Simulation summary

1. zinc-blende ZnSe: PBEsol volume 22.4 Å³ per atom; vs experimental value: volume 22.76 Å³/atom (diffraction)
2. Cd1 Hg1 Se1 Te1 (space group No. 156): PET-OMat-S (machine-learned potential) lowest optical phonon at the zone centre (negative if imaginary) 23.43 cm⁻¹
3. Ba4 Cr2 Mo1 O12 W1 (space group No. 139): MACE-MPA-0 (machine-learned potential) (remark: not the ground state) lowest optical phonon at the zone centre (negative if imaginary) 82.30 cm⁻¹
4. C1 Ge1 Si2 (space group No. 6): GFN1-xTB (tight binding) volume 16.7 Å³ per atom